Compound & Symmetry & System & experiment & Method & Remark & Result \\
\hline
ordered Cs₀.₅Rb₀.₅CaBi & P4mm, No. 99 & - & - & r2SCAN & - & volume per atom 44.5 Å³/atom \\
C₂H₄O₂SSe & Pc, No. 7 & - & a = 5.62, b = 5.429 Å (single crystal, 173 K, single-crystal X-ray diffraction, on the paper's own axes) & r2SCAN+D3(BJ) & - & lattice constant a 5.552 angstrom; unit-cell edge length b 5.371 angstrom; unit-cell parameter c 8.690 angstrom; ρ_calc 2.479 g/cm³; average nearest-neighbor distance 1.283 angstrom; lattice angle β of the conventional cell 117.8 degrees \\
Ta4ZrFe5 & P4/mmm & at 6 GPa & - & WC & - & net magnetic moment μ 0.38 μ_B/atom \\
BaCu₂SiSe₄ & I222, No. 23 & +0.8% uniaxial strain along [100] & - & PBEsol & - & E_strain 0.285 meV per atom; σ_uniaxial (tensile > 0) 0.489 GPa \\
SnPb₂STe₂ & C2/m, No. 12 & Immm order & - & MS1 & doubtful: it includes the strain energy of another functional's geometry & ΔE vs. Imm2 order 9.155 meV per atom \\
cubic perovskite barium metasilicate & - & - & - & r2SCAN & - & calculated min. direct gap 2.273 eV \\
ordered Cs₀.₅Rb₁.₅PBr₅ & Pmm2, No. 25 & on the lattice of CsRb3P2Cl10 & - & PET-MAD-S 1.6 (machine-learned potential) & - & VRH shear modulus G 11.95 GPa; E_Hill 31.32 GPa; Poisson's ratio (Hill) 0.311; vL (polycrystal) 3.228 km s⁻¹; vt (polycrystal) 1.691 km s⁻¹; Debye temperature derived from elastic moduli 179.1 K \\
Ir₃CuAl₄ & I4/mmm, No. 139 & I4/mmm order with 42% unlike pairs & - & HSEsol & - & calculated energy band gap 0.00 eV \\
V15Fe & Cmmm & - & - & PBEsol & - & DOS within ~0.4 eV of EF 1.417 states/eV per atom \\
ZrIr₇ & Fm-3m, No. 225 & - & - & PET-OMat-S (machine-learned potential) & - & formation energy from the elements -0.36 eV per atom \\
KTiF2Cl2 & P4/mmm & - & - & mBEEF & - & net magnetic moment μ 0.17 μ_B/atom \\
CaYCu₄ & F-43m, No. 216 & - & - & PET-MAD-S 1.6 (machine-learned potential) & - & formation energy from the elements -0.10 eV per atom \\